L12 Pt3Mn [Pm-3m]
functional: LDA
net moment: 1.01 μB per atom
observed: saturation moment per atom 1.03 μB (Cu3Au type, 77 K)

Zr2HfTaGe4 [Pmmm, #47], under biaxial strain of -1% in the (010) plane
functional: optB88-vdW
density of states within about 0.2 eV of the Fermi level: 0.435 states/eV per atom

Sc3InAl2N6 [C2, #5]
functional: HSE
calculated band gap: 2.50 eV

RhCu5Al6 [Pmmm, #47]
functional: r2SCAN+SOC
remark: doubtful: it includes the strain energy of another functional's geometry
energy of formation: -0.38 eV per atom

SiSn [Fm-3m, #225]
functional: GFN1-xTB (tight binding)
volume: 19.6 Å³ per atom

SnScSbTe4, sheet
functional: HSE03
remark: doubtful
ionization potential: 5.76 eV

Co2Cu3 [R-3m, #166]
functional: EAM (force field)
remark: without LO-TO splitting
top optical phonon: 291 cm⁻¹

Hf4ZrN5 [R-3m, #166], at 10 gigapascals
functional: GGA-PBEsol
volume: 11.1 Å³ per atom

NaZnHF2 [Pmmm, #47], at 5 gigapascals
functional: GGA-PBE
volume: 10.7 Å³ per atom

Ba3ZrSn2O9 [P4/mmm]
functional: r2SCAN+rVV10
hole mass (harmonic mean over directions): 1.423 m_e

NiPd [P-3m1]
functional: MEAM (force field)
volume: 13.1 Å³ per atom

InGa2N2Sb [I-4m2, #119]
functional: PET-OMat-S (machine-learned potential)
lowest optical phonon at the zone centre (negative if imaginary): 60.88 cm⁻¹

Ba2InVO6 [P4/mmm]
functional: GGA-PBEsol
lowest optical phonon at the zone centre (negative if imaginary): -441.6 cm⁻¹

monoclinic Ag3VO4, under biaxial strain of -2.25% in the (001) plane, other dimensions fixed
functional: GGA-PBEsol
remark: doubtful
static permittivity: 12.2
observed: unstrained Ag3VO4 (C2/c): static permittivity 13 (polycrystal, 92% dense, 298 K, AC impedance spectroscopy)

In5N2P2As [I-4m2], -2% biaxial strain in the (001) plane
functional: PET-OMAD-S (machine-learned potential)
volume: 21.2 Å³ per atom

CsCu2F3 [Cmcm, #63]
functional: WC
remark: without LO-TO splitting
top optical phonon: 468 cm⁻¹

W2MoTaS8 [P-6m2, #187]
functional: GFN1-xTB (tight binding)
density of states within about 0.4 eV of the Fermi level: 0.231 states/eV per atom
shear modulus (Hill average): 28.91 GPa
Young's modulus (Hill average): 74.80 GPa
elastic constant C11: 176.3 GPa
elastic constant C12: 43.42 GPa
elastic constant C13: 13.85 GPa

Cd4Zn2SeS5 [P3m1, #156]
functional: Stillinger-Weber (force field)
elastic constant C44: 32.74 GPa
Poisson's ratio (Hill average): 0.278
longitudinal speed of sound in a polycrystal: 5.015 km/s
transverse speed of sound in a polycrystal: 2.782 km/s
elastic Debye temperature: 322.6 K

YBa2NbO6 [P4/mmm, #123]
functional: GGA-PBE
energy of formation: -3.02 eV per atom

K2HF [P4/mmm], +3% biaxial strain in the (110) plane
functional: WC
hole mass (harmonic mean over directions): 1.272 m_e

In3GaSe4 [Cmmm, #65], +3% uniaxial strain parallel to [001]
functional: r²SCAN
lattice constant a: 8.155 Å
lattice constant b: 11.46 Å
lattice constant c: 4.209 Å
density: 6.162 g/cm³
mean distance to the nearest neighbour: 2.853 Å
shortest distance from Ga to its first shell of neighbours: 2.920 Å

cubic perovskite CaRuO3
functional: r²SCAN
remark: doubtful
largest spin moment on one atom: 1.146 μB

SrPbCl4 [R-3m]
functional: LDA
energy of formation: -2.19 eV per atom

Zn6S5Se [P-4m2, #115], +1.5% uniaxial strain parallel to [110]
functional: PET-OMat-S (machine-learned potential)
volume: 20.8 Å³ per atom

Bi5SbSeTe8, sheet
functional: MS2
calculated band gap: 0.82 eV

Al3As2Sb [P3m1]
functional: PBE0
calculated band gap: 2.09 eV

PtMg2 [Fm-3m, #225]
functional: revPBE
elastic constant C44: 22.04 GPa

AlSiGeTaO8 [I-4m2, #119], under biaxial strain of -0.5% in the (001) plane
functional: r²SCAN
calculated band gap: 4.29 eV

ZrTiGe2 [Pmmn]
functional: GGA-PBEsol
volume: 17.2 Å³ per atom

BiAlO2Te [I4mm, #107]
functional: LDA
density: 7.630 g/cm³
mean distance to the nearest neighbour: 2.236 Å
lattice constant a: 3.707 Å
mean distance from the Al site to its 4 nearest neighbours: 1.871 Å

K3NaCr2O8 [P-3m1]
functional: GGA-PBE
volume: 16.7 Å³ per atom
observed: volume 15.97 Å³/atom (diffraction)

HfTa2C3 [Immm, #71], under biaxial strain of +0.75% in the (001) plane
functional: GGA-PBEsol
longest distance from Ta to its first shell of neighbours: 2.261 Å
strain normal to the (001) plane: -0.416 %